Calculated properties

formula & space group & system & experiment & theory & average volume per atom [A^3/atom] \\
\hline
antiperovskite InSc3N & - & - & volume 17.60 Å³/atom (diffraction) & SevenNet-l3i5 (machine-learned potential) & 18 \\
PbFCl-type ZrOS & - & +0.75% biaxial strain in the (001) plane & unstrained ZrOS (P213): volume 15.40 Å³/atom (diffraction) & PET-OMat-S (machine-learned potential) & 14 \\
SiGe & #194 & - & - & RPBE & 19 \\
SnSi3 & P3m1 & - & - & PBEsol & 23 \\
Bi2SrO6 & #162 & - & volume 15.77 Å³/atom (diffraction) & PBEsol & 16 \\
beta-AlLiH4 & - & -1% uniaxial strain along [001] & unstrained AlLiH4 (P21/c): volume 11.47 Å³/atom (diffraction) & PBEsol & 8 \\
W2Mo2GeSi7 & P4mm & +1.2% biaxial strain in the (001) plane & - & PBE & 14 \\
Zn8S7Se & #156 & - & - & PBE & 21 \\
CdKSb & #129 & - & - & SevenNet-0+D3(BJ) (machine-learned potential) & 31 \\
WSr2O4 & #139 & at 6 GPa & - & PBE & 14 \\
MnZn13 & C2/m & - & - & PBEsol & 14 \\
NiAs-type VS & P63/mmc & - & volume 14.21 Å³/atom (diffraction) & SCAN & 13 \\
ZrHfSe4 & #65 & - & - & PBE & 27 \\
rutile-type WO2 & - & - & WO2 (P21/c): volume 11.09 Å³/atom (diffraction) & PBEsol & 11 \\
Zn3As2 & Ia-3 & -1% biaxial strain in the (001) plane & unstrained Zn3As2 (Pn-3m): volume 19.61 Å³/atom (diffraction) & PET-OMat-S (machine-learned potential) & 21 \\
Fe4Co3Ni & Cmmm & - & - & PBEsol & 11 \\
NiIrMn6N2 & #123 & at 5 GPa & - & PBE & 10 \\
GaBSb2 & R3m & - & - & PBE & 24 \\
MoHf3S8 & #164 & - & - & rVV10 & 22 \\
PtCu5 & C2/m & -0.5% uniaxial strain along [001] & - & r2SCAN & 12 \\
Hf4S5TeSe2 & #8 & - & - & PBEsol & 24 \\
CeO & Fm-3m & - & - & r2SCAN & 15 \\
hcp Cu & P63/mmc & at 9 GPa & Cu (Fm-3m) at ambient pressure: volume 11.81 Å³/atom (diffraction) & PBE & 11 \\
Sn3As2 & #224 & - & - & PBEsol & 30 \\